Calculated properties

1. ZnNaRbS₂ (space group C2/c, no. 15): DFT-HSE06 cell volume per atom 26 Å3/atom
2. C4H5BrN2O (space group P-1), -2% biaxial strain in the (001) plane: r²SCAN+D3(BJ) cell volume per atom 11 Å3/atom; vs experiment: unstrained C4H5BrN2O (P-1): volume = 11.53 Å³/atom (293 K, diffraction)
3. Ir₈Zr (space group I4/mmm, no. 139): DFT-PBEsol cell volume per atom 15 Å3/atom
4. monoclinic CaSi₂O₅: DFT-PBEsol cell volume per atom 10 Å3/atom; vs experiment: volume = 10.00 Å³/atom (diffraction)
5. RhSrH₆ (space group R3̄m, no. 166): SevenNet-0 (machine-learned potential) cell volume per atom 11 Å3/atom
6. Mg4RhPd2Ag (space group R-3m), +3% biaxial strain in the (0001) plane: PET-OMat-S (machine-learned potential) cell volume per atom 17 Å3/atom
7. La2NiCuSi4 (space group Amm2), +1.2% biaxial strain in the (001) plane: DFT-r2SCAN cell volume per atom 19 Å3/atom
8. ordered In₀.₇₅Ga₀.₂₅N (space group R3̄m, no. 166): GFN1-xTB (tight binding) cell volume per atom 13 Å3/atom
9. ZrCu₂Te₃ (space group P2₁/m, no. 11): r²SCAN+D3(BJ) cell volume per atom 26 Å3/atom
10. Pt₄Mo (space group I4/m, no. 87), biaxially strained by +2.4% in the (001) plane: MEAM (force field) cell volume per atom 15 Å3/atom
11. La₂Na₂SbCl₅ (space group I4/mmm, no. 139), at p = 1 GPa: optB88-vdW cell volume per atom 32 Å3/atom
12. HoPo (space group I4/mmm, no. 139): DFT-PBEsol (remark: doubtful) cell volume per atom 32 Å3/atom; vs experiment: HoPo (Fm-3m): volume = 29.79 Å³/atom (diffraction)
13. HfTi4MoSi4 (space group P4/m), +2.4% uniaxial strain along [110]: DFT-PBEsol cell volume per atom 15 Å3/atom
14. CaRbSbCl₆ (space group P312, no. 149): PBEsol0 cell volume per atom 33 Å3/atom
15. TiSnO₃ (space group I4/m, no. 87): DFT-PBEsol cell volume per atom 14 Å3/atom
16. RhV₃Ta₂ (space group R3̄m, no. 166): OFR2 cell volume per atom 15 Å3/atom